| Compound | Space group | System | measured | Method | Remark | Result |
|---|---|---|---|---|---|---|
| WNbO5 | Amm2 | - | - | PBE | - | DOS within ~0.2 eV of EF 0.462 states/eV per atom |
| NiVLi2S4 | C2/m | - | - | SevenNet-0 (machine-learned potential) | - | bulk modulus K 50 GPa |
| V2CoK3O8 | C2/m | - | - | PBE+U | - | net spin moment 0.29 μB per atom |
| RhTe2 | Pnnm | +0.5% uniaxial strain along [010] | unstrained RhTe2 (Pa-3): volume = 22.27 Å³/atom (diffraction) | PBEsol | - | V/N 23.5 Å^3/atom |
| Ga2InN3 | Cm | (001) plane strained biaxially by +3% | - | PET-OMat-S (machine-learned potential) | - | total energy per atom referenced to zero strain 21.57 meV atom⁻¹; average in-plane stress (tensile positive) 8.345 GPa |
| sulvanite-type TaCu3Se4 | - | - | - | PET-OMat-S (machine-learned potential) | - | V/N 23.3 Å^3/atom |
| GeIn | Pm-3m | - | - | SevenNet-0 (machine-learned potential) | - | elastic stiffness c11 45.43 GPa; elastic stiffness c12 49.99 GPa; elastic stiffness c44 2.59 GPa |
| Al2NbCs3C3 | P-62m | - | - | RPBE | doubtful: so small a gap may close between the k-points | theoretical band-gap energy 0.02 eV |
| ordered W0.5Mo0.5S2 | P-3m1 | biaxially strained by -3% in the (0001) plane, cell otherwise fixed | - | PBE+D3(BJ) | - | total energy per atom referenced to zero strain 31.58 meV atom⁻¹; average in-plane stress (tensile positive) -10.11 GPa |
| InCoNi2Sb | P3m1 | - | - | PBEsol | - | V/N 15.1 Å^3/atom |
| Ni3Co2Si10 | I4/mmm | (001) plane strained biaxially by -4.5% | - | r²SCAN | - | theoretical band-gap energy 0.00 eV |
| Ga3Ni20B6 | Fm-3m | - | - | PBE | - | V/N 10.0 Å^3/atom |
| SnCs2F6 | Fm-3m | - | - | PET-MAD-S 1.6+D3(BJ) (machine-learned potential) | - | formation energy -3.04 eV atom⁻¹ |
| HfZrSr2O6 | Fm-3m | - | - | PBEsol | doubtful | mh* (harmonic average over directions) 1.250 m0 |
| ordered SnS0.5Se0.5 | - | 2D slab | - | PBE | - | ionization potential (IP) 4.47 eV |
| Al2LiNaSe4 | C222_1 | - | - | HSE06@PBE | - | theoretical direct band gap 3.542 eV |
| Al3Ga2ScN6 | Cm | - | - | PBEsol | - | mh* (harmonic average over directions) 1.614 m0 |
| IrMo3O8 | R-3 | - | - | LDA | - | net spin moment 0.26 μB per atom |
| ReV2WS8 | P-6m2 | - | - | optB88-vdW | - | DOS within ~0.4 eV of EF 0.451 states/eV per atom; spin polarisation in the vicinity of the Fermi level -10.38 %; highest spin moment of any atom 0.741 Bohr magnetons |
| AlNb3C2 | P6_3/mmc | - | - | r²SCAN | - | DOS within ~0.4 eV of EF 0.268 states/eV per atom |
| ReV2NbZr2 | C2/m | - | - | MS2 | doubtful: it includes the strain energy of another functional's geometry | formation energy -0.17 eV atom⁻¹ |
| CuLaOSe | P4/nmm | (001) plane strained biaxially by -2% | unstrained CuLaOSe (P4/nmm): a = 4.067, c = 8.801 Å | PBE | - | unit cell dimension a 3.993 Å; cell parameter along the c axis 9.055 Å; crystal density 6.842 g cm⁻³; ⟨dNN⟩ 2.443 Å; shortest Se–X distance (X in the first shell) 2.519 Å; maximum distance from Se to its first-shell neighbors 2.519 Å |
| MgCaSi | Pnma | (001) plane strained biaxially by -2.25% | unstrained MgCaSi (Pnma): band gap = 0.26 eV (photoemission) | r²SCAN | - | theoretical band-gap energy 0.00 eV |
| VWC2 | Pmm2 | (100) plane strained biaxially by -2.25% | - | PBE | - | DOS within ~0.2 eV of EF 0.705 states/eV per atom; mean carrier speed at the Fermi energy 3.144 10⁵ m/s; total energy per atom referenced to zero strain 22.66 meV atom⁻¹; average in-plane stress (tensile positive) -16.74 GPa |